DFT results

Formula & Space group & Case & measured & Functional & Remark & Result \\
\hline
Sb6SeTe8 & P3m1 & bismuth atom occupying a tellurium lattice site (site 7 of 8), 1-in-32 replacement & - & r2SCAN+D3(BJ) & doubtful: two programs disagree under rVV10 & lattice constant c 30.67 Å \\
O2Se & Pmc2_1 & - & - & HSE06+D3 & doubtful: two programs disagree under rev-vdW-DF2 & lattice constant c 7.806 Å; mean distance to the nearest neighbour 1.676 Å; mean distance from Se to its 3 nearest neighbours 1.733 Å \\
α-PbO & P4/nmm & As substituting for Pb, 1 in 16 & - & r2SCAN+rVV10 & - & lattice constant c 4.893 Å; mean distance from the doped site to its 4 nearest neighbours 2.039 Å; change in volume per atom -2.877 % \\
Mg4Au3As & R-3m & Cd substituting for Au (14-fold site), 1 in 12 & - & DFT-r2SCAN & doubtful & lattice constant c 23.68 Å \\
Sb4Te3 & C2/m & arsenic atom occupying an antimony lattice site (site 4 of 4), 1-in-24 replacement & - & r2SCAN+D3(BJ) & doubtful & lattice constant c 28.13 Å \\
Al2N6Ti5V3 & P3m1 & manganese atom occupying a vanadium lattice site (site 1 of 3), 11.1% Mn doping & - & DFT-r2SCAN & doubtful: the cells may be in different spin or electronic states, so their differences needn't come from the stated change & lattice constant c 23.05 Å; mean distance from the doped site to its 6 nearest neighbours 2.124 Å; change in volume per atom 0.613 % \\
Pb5Se2Sn2Te5 & Cm & germanium atom occupying a tin lattice site (next to 3 Se and 3 Te), 1-in-6 replacement & - & DFT-r2SCAN & doubtful: the cells may differ in a second way, such as a distortion that only some of them made, so their differences needn't come from the stated change & lattice constant c 26.20 Å; change in volume per atom 0.284 % \\
Mg2Pb2S5Sn & R3m & iodine atom occupying a sulfur lattice site (site 1 of 5), 1-in-15 replacement & - & DFT-r2SCAN & - & lattice constant c 51.75 Å; mean distance from the doped site to its 6 nearest neighbours 3.257 Å; change in volume per atom 5.222 % \\
AcBiCd2O6 & R3 & gold atom occupying a cadmium lattice site (site 2 of 2), 1-in-6 replacement & - & DFT-r2SCAN & - & lattice constant c 15.60 Å; mean distance from the doped site to its 6 nearest neighbours 2.266 Å; change in volume per atom 1.312 % \\
CuO & P4_2/mmc & lead atom occupying a copper lattice site, 1-in-16 replacement & - & DFT-r2SCAN & - & lattice constant c 5.159 Å; mean distance from the doped site to its 4 nearest neighbours 2.411 Å; change in volume per atom 4.591 % \\
shcherbinaite (O5V2) & - & - & a = 11.493, b = 3.562, c = 4.369 Å (powder X-ray diffraction, on the paper's own axes) & DFT-r2SCAN & doubtful: two programs disagree under PBEsol & lattice constant c 4.271 Å \\
Bi3TeS2 & P-3m1 & Se substituting for S (6-fold site), 1 in 12 & - & r2SCAN+D3(BJ) & doubtful & lattice constant c 23.65 Å \\
HgO & P3_221 & germanium atom occupying a mercury lattice site, 1-in-12 replacement & - & r2SCAN+rVV10 & - & lattice constant c 8.560 Å; mean distance from the doped site to its 2 nearest neighbours 1.772 Å; change in volume per atom -3.174 % \\
alpha-GeTe & R3m & indium atom occupying a germanium lattice site, 1-in-27 replacement & - & DFT-r2SCAN & doubtful: the k-mesh, or the interpolation on it, may be too coarse & lattice constant c 11.22 Å; mean distance from the doped site to its 6 nearest neighbours 3.124 Å \\
O5Ti4 & I4/m & lead atom occupying a titanium lattice site, 1-in-16 replacement & - & DFT-r2SCAN & - & lattice constant c 4.129 Å; mean distance from the doped site to its 6 nearest neighbours 2.405 Å; change in volume per atom 5.366 % \\
HLi2PSr & Cmcm & - & - & DFT-PBEsol & doubtful & lattice constant c 7.095 Å \\
Cr2Si2Yb & I4/mmm & - & - & DFT-PBEsol & - & lattice constant c 10.83 Å \\
BCNa & P6_3/mmc & silicon atom occupying a boron lattice site, 1-in-18 replacement & - & DFT-r2SCAN & doubtful & lattice constant c 8.460 Å; change in volume per atom 3.338 % \\
In3Sn & P4/mmm & lead atom occupying a tin lattice site, 1-in-8 replacement & - & DFT-PBEsol & doubtful & lattice constant c 4.553 Å \\
CoFCl & P21/m & - & - & r2SCAN+rVV10 & doubtful & lattice constant c 5.795 Å \\
GeS2 & Fdd2 & - & a = 11.66, b = 22.34, c = 6.86 Å (diffraction, on the paper's own axes) & DFT-HSE06 & doubtful: two programs disagree under PBEsol & lattice constant c 8.325 Å \\
SrAu2SnS4 & I222 & - & - & DFT-r2SCAN & doubtful: two programs disagree under PBEsol & lattice constant c 8.259 Å; mean distance to the nearest neighbour 2.424 Å; mean distance from Au to its 2 nearest neighbours 2.318 Å \\
NdNiSb2 & P4/nmm & - & - & DFT-PBEsol & doubtful & lattice constant c 9.558 Å \\
α-Bi2Se3 & - & scandium atom occupying a bismuth lattice site, 25% Sc doping & - & r2SCAN+rVV10 & doubtful & lattice constant c 29.19 Å \\